First-principles data

PET-OMat-S (machine-learned potential) run on GeSc2SeTe3 in Imm2 finished: softest optical mode frequency at q = 0 (negative if unstable) = -101.9 cm-1
DFT-r2SCAN run on LuCu4Al8 in I4/mmm finished: ΔEf = -0.3 eV atom⁻¹
DFT-PBEsol run on BaMgOS in Cmcm finished: average volume per atom = 20 Å³ per atom
PET-MAD-S 1.6 (machine-learned potential) run on Sc2AlN3 in P-3m1 finished: modulus of rigidity (Hill average) = 163.8 GPa, Young's modulus E in the Hill approximation = 391.5 GPa, C11 = 445.0 GPa, C12 = 111.8 GPa, C13 = 82.41 GPa, C33 = 483.9 GPa
DFT-PBE run on CrFe4Co10Ga5 in R-3m finished: highest spin moment of any atom = 2.790 μ_B
PET-OMat-S (machine-learned potential) run on Ti2Ta2Si3Ge in Pmm2 finished: average volume per atom = 16 Å³ per atom
DFT (LDA) run on LuBiAl2O6 in P4/mmm finished: density = 8.986 g/cc, mean NN distance = 1.973 Å, cell length a = 3.665 Å, lattice constant c = 7.344 Å, average distance from the Lu site to its 12 nearest neighbors = 2.557 Å
DFT-PBEsol run on LuNi2Si2 in I4/mmm finished: average volume per atom = 14 Å³ per atom
DFT-PBEsol run on PbSiCO in P3m1 finished: ΔEf = 0.2 eV atom⁻¹
PBE+D3(BJ) run on ordered AlSe0.75S0.25 in R3m finished: ΔEf = -0.7 eV atom⁻¹
MACE-MPA-0 (machine-learned potential) run on ordered Ta0.5Nb0.5C in P-6m2 finished: ΔEf = -0.2 eV atom⁻¹
SevenNet-0 (machine-learned potential) run on CuO in P42/mmc, (100)-plane biaxial strain: +3% finished: strain energy = 13.84 meV atom⁻¹, direction-averaged in-plane stress σip (positive for tension) = 6.759 GPa
MACE-MPA-0 (machine-learned potential) run on Sr2HfRuO6 in I4/m, (100)-plane biaxial strain: -1% finished: strain energy = 2.215 meV atom⁻¹, direction-averaged in-plane stress σip (positive for tension) = -2.700 GPa
DFT-r2SCAN run on Mg2InVO6 in Cc finished: average volume per atom = 12 Å³ per atom
DFT-PBE run on GeSiO4 in Cmmm finished: cell length a = 6.126 Å, cell parameter along the b axis = 6.202 Å, lattice constant c = 2.801 Å, density = 5.141 g/cc, mean NN distance = 1.823 Å
DFT-r2SCAN run on ordered GaAs0.25Sb0.75 in Cm, at a pressure of 0.5 GPa finished: cell length a = 14.06 Å, cell parameter along the b axis = 4.252 Å, lattice constant c = 7.352 Å, density = 5.517 g/cc, mean NN distance = 2.551 Å
DFT-PBE run on MnBi2Te4, sheet, +3% biaxial strain in its plane finished: E_vac − E_VBM = 4.9 eV
PET-OMAD-S (machine-learned potential) run on Cu2SnS3 in Cm, Cm order finished: average volume per atom = 20 Å³ per atom [lab value: Cu2SnS3 (Cc): volume = 20.11 Å³/atom (diffraction)]
PBE+U run on Li2V3O4F4 in Pm finished: average volume per atom = 11 Å³ per atom
DFT (LDA) run on ordered Ta0.4Nb0.6N in P-6m2 finished: density of electronic states g(E) within roughly 0.2 eV on either side of the Fermi level = 0.083 states/eV per atom
MACE-MPA-0 (machine-learned potential) run on CrMoN2 in P4/mmm finished: C11 = 242.7 GPa, C12 = 263.9 GPa, C13 = 72.21 GPa, C33 = 439.8 GPa, C44 = -9.89 GPa
PET-OMat-S (machine-learned potential) run on TiBiAl2O6 in R3 finished: compression modulus = 162 GPa
DFT-PBE run on NbSe2, two-dimensional structure, biaxial strain ε∥ = +3.6% finished: E_vac − EF = 5.6 eV
PET-OMat-S (machine-learned potential) run on CeRu2Si2 in I4/mmm (remark: without LO-TO splitting) finished: highest-frequency Γ mode without LO–TO splitting = 382 cm-1